Simulation summary

With r²SCAN+rVV10, we obtain for orthorhombic SnPdSe$_{2}$ in Imma a magnetic moment of 0.00 μB/atom.
With r²SCAN+rVV10, we obtain for orthorhombic Sc$_{4}$GeTe$_{4}$ in Ibam a density of 5.42 g/cm³, an energy above competing phases of 119 meV/atom, a cohesive energy of 4.66 eV/atom and a states at Fermi level of 0.56 per eV per atom.
Calculations on CuCdGaS3 in Cc (donors: 5, acceptors: 5, bias: 0.3) with HSE06 with spin-orbit coupling yield a theoretical excess of its least direct gap over that gap of 0.00 eV and a density-of-states mass of the n side's electrons of 0.20 mₑ.
With DFT-r2SCAN, we obtain for tetragonal HfGeO$_{4}$ in I4$_{1}$/amd a shear modulus of 95.5 GPa and a Young's modulus of 251 GPa.
Calculations on tetragonal Zr$_{2}$NiN$_{2}$ in I4/mmm with DFT-r2SCAN yield a magnetic moment of 0.00 μB/atom.
With Meep, on r²SCAN, we obtain for orthorhombic Y$_{4}$GeS$_{3}$ in Cmmm a wire-grid extinction ratio at 365 nm of 14.5 dB and a wire-grid transmittance at 365 nm of 66 %.
Calculations on Ho4RhTl in F-43m with DFT-r2SCAN yield a formation energy of -0.59 eV/atom.
With r²SCAN+rVV10, we obtain for Ga2SiTe in I-42d a shear modulus of 36 GPa and a Young's modulus of 89 GPa.
Calculations on hexagonal GaAgLi in P6$_{3}$/mmc with DFT-r2SCAN yield a formation energy of -0.20 eV/atom.
Calculations on tetragonal In$_{2}$AgY in I4/mmm with DFT-r2SCAN yield a magnetic moment of 0.00 μB/atom.
With r²SCANh, we obtain for rhombohedral GaZnAsS in R3m (remark: without LO-TO splitting) a highest zone-center phonon of 314 cm-1.
Calculations on rhombohedral InTeS$_{2}$ in R-3m with DFT-r2SCAN yield a volume of 25.6 Å³/atom.
Calculations on chalcopyrite InCuS$_{2}$ with r²SCAN+rVV10 yield a volume of 20.9 Å³/atom. As measured, it has a volume of 21.04 Å³/atom (diffraction).
With DFT-r2SCAN, we obtain for monoclinic SbP$_{3}$O$_{9}$ in Cc (remark: without LO-TO splitting) a highest zone-center phonon of 1313 cm-1.
Calculations on the (01-18) surface of rhombohedral HfSc$_{8}$N$_{6}$ in R-3 with DFT-r2SCAN yield a surface energy of 2.22 J/m2.
Calculations on monoclinic WZnO$_{4}$ in P2/c with DFT-r2SCAN yield a formation energy of -2.14 eV/atom. When it is measured, the formation enthalpy is -293 kcal/mol (298 K).
Calculations on orthorhombic CrOF in Pmmn (temperature: 300) with Boltzmann equation in the hybrid HSE06+D3 (remark: without scattering by spins) yield a mean lattice thermal conductivity at 300 K by the Boltzmann equation in HSE06 of 57.99 W/(m K), a lattice thermal conductivity in its worst direction at 300 K by the Boltzmann equation in HSE06 of 6.16 W/(m K) and a ratio of the best direction's lattice thermal conductivity to the worst's at 300 K by the Boltzmann equation in HSE06 of 18.01.
With r²SCAN+U, we obtain for the (12-1) surface of Ca2TaMoO6 in P21/m a surface energy of 1.45 J/m2.
Calculations on monoclinic MnNiY$_{2}$O$_{6}$ in P2$_{1}$/c with derived from displacements and Berry phases for the dielectric response (r²SCAN+U) yield a mean frequency of the polar vibrations of 267 cm⁻¹.
Calculations on orthorhombic In$_{2}$Te$_{2}$S in Imm2 with DD-r²SCANH with spin-orbit coupling yield an excess of the least direct gap over the band gap by DD-r2SCANH of 0.00 eV.
Calculations on orthorhombic MgY$_{2}$BaO$_{5}$ in Immm with DFT-r2SCAN yield a lattice thermal conductivity along a at 300 K by the Boltzmann equation in r2SCAN of 4.70 W/(m K), a lattice thermal conductivity along b at 300 K by the Boltzmann equation in r2SCAN of 3.95 W/(m K), a lattice thermal conductivity along c at 300 K by the Boltzmann equation in r2SCAN of 3.12 W/(m K), a free path beyond which half of the heat is carried at 300 K by the Boltzmann equation in r2SCAN of 6.1 nm, a mean lattice thermal conductivity with one isotope of each element at 300 K by the Boltzmann equation in r2SCAN of 3.95 W/(m K) and a share of the heat-carrying phonons' scattering that is by four-phonon collisions at 300 K by the Boltzmann equation in r2SCAN of 10.4 %.
Calculations on cubic ordered ZnSe$_{0.75}$S$_{0.25}$ in P-43m with DFT-HSE06 yield a theoretical least direct gap of 2.59 eV and a theoretical band gap with spin-orbit coupling of 2.47 eV.
With r²SCAN+rVV10, we obtain for tetragonal In$_{2}$GeTe in I-42d a density of 5.54 g/cm³, an energy above competing phases of 6 meV/atom and a cohesive energy of 3.18 eV/atom.
Calculations on monoclinic HgPdSr$_{2}$ in P2$_{1}$/m with r²SCAN+rVV10 yield a magnetic moment of 0.00 μB/atom.